First-principles data

| Crystal | Space group | Case | Functional | Result | measured |
|---|---|---|---|---|---|
| 2H-silver aluminate | - | - | r²SCAN | E_form -2.2 eV per atom | - |
| magnesium manganite (MgMn₂O₄) | I4₁/amd, no. 141 | - | r2SCAN+U | E_form -2.3 eV per atom | - |
| copper zinc gallium sulfide CuZnGaS₃ | C222₁, no. 20 | - | r²SCAN | calculated bandgap 1.5 eV | - |
| Fe3NiN | Pm-3m | - | r²SCAN | maximum on-site magnetic moment 2.57 μB; magnetisation μ_0M 1.94 T; modulus of the electron spin polarization P(E_F) 72 %; energetic preference for ferromagnetism over the lowest-lying alternative ordering 102 meV per magnetic atom | saturation moment per atom 1.43 μB (powder) |
| manganese oxide Mn₅O₈ | R-3, no. 148 | - | r2SCAN+U | maximum on-site magnetic moment 3.36 μB; magnetisation μ_0M 1.60 T; energetic preference for ferromagnetism over the lowest-lying alternative ordering 22.4 meV per magnetic atom | Mn5O8 (C2/m): ordered moment 3.8 μB (for Mn, 9 K, neutron powder diffraction) |
| NbMn3Ir5 | R3 | - | r²SCAN | spin-spiral rotation angle per unit length 162 ° per nm; modulation period of the spiral spin structure 22 Å; angular deviation δθ from collinearity for the nearest twisted spin pair in the magnetic spiral 60 degrees | - |
| copper iron oxide CuFe₅O₈ | F-43m, no. 216 | - | r2SCAN+U+rVV10 | compression modulus 184 GPa | - |
| KCuFe₂Se₄·H₂O | P4₁, no. 76 | - | r²SCAN | maximum on-site magnetic moment 3.41 μB; magnetisation μ_0M 0.00 T; energetic preference for ferromagnetism over the lowest-lying alternative ordering -386 meV per magnetic atom | - |
| barium tellurite (BaTeO₃) | P2₁/m, no. 11 | - | HSE06 | decomposition energy per O₂ released 3.75 eV per molecule; mass loss as O₂ in the first decomposition step 15.3 % | - |
| potassium yttrium molybdenum oxide KYMo₂O₈ | Pbcn, no. 60 | - | HSE06 | calculated bandgap 5.0 eV | - |
| bismuth osmium oxide BiOsO₄ | Pnna, no. 52 | - | r²SCAN | E_form -1.2 eV per atom | - |
| magnesium vanadium oxide Mg₂VO₃ | Cm, no. 8 | - | r2SCAN+U | ρ 4.27 g/cm3; energy above the lowest-energy combination of other phases 6 meV atom⁻¹ | - |
| Y3N | R-3 | - | r²SCAN | E_form -0.9 eV per atom | - |
| NiAs-type VTe | P63/mmc | - | r2SCAN+rVV10 | E_form -0.6 eV per atom | - |
| iron zirconium oxide Fe₄ZrO₈ | C2, no. 5 | - | r²SCAN | ρ 5.02 g/cm3; energy above the lowest-energy combination of other phases 194 meV atom⁻¹; crystal binding energy relative to isolated atoms 5.59 eV per atom | - |
| zinc ruthenium oxide Zn₃RuO₅ | Pnma, no. 62 | - | r²SCAN | cell volume per atom 12 Å³ per atom | - |
| PbLa2ThW4O14 | C2/m | - | r2SCAN+U | maximum on-site magnetic moment 1.52 μB; magnetisation μ_0M 0.31 T; energetic preference for ferromagnetism over the lowest-lying alternative ordering 9 meV per magnetic atom | - |
| As3 Cu12 S16 V1 | R3c, no. 161 | - | HSE06 | calculated lowest direct bandgap 1.60 eV | - |
| cobalt aluminum silicide Co₈AlSi₄ | R-3m, no. 166 | double counting: fixed, bands: pbesol, kelvin: 600 | PBEsol+DMFT at 600 K with a fixed double counting | relative DMFT spectral weight of the magnetic ions at the poorer gap edge (taken as 0 for no gap or a gap set by a wide band) 0.00 % | - |
| MnTi2Ta17Nb4S16 | Pm | - | LDA | calculated bandgap 0.0 eV | - |
| Ag5 N1 O1 P1 Sb1 | P-1, no. 2 | - | r2SCAN+rVV10 | cell volume per atom 17 Å³ per atom | - |
| NiPd11Tl4H3 | Pmmm | - | r²SCAN | shear modulus 47 GPa; Young's modulus 127 GPa | - |
| vanadium nickel boride VNiB | Cmcm, no. 63 | - | r²SCAN | ρ 7.04 g/cm3; energy above the lowest-energy combination of other phases 43 meV atom⁻¹; crystal binding energy relative to isolated atoms 5.75 eV per atom; density of states at the Fermi level 0.61 per eV per atom | - |
| strontium technetium oxide SrTcO₃ | Pnma, no. 62 | - | HSE06 | calculated lowest direct bandgap 2.72 eV; ρ 6.32 g/cm3; energy above the lowest-energy combination of other phases -56 meV atom⁻¹ | - |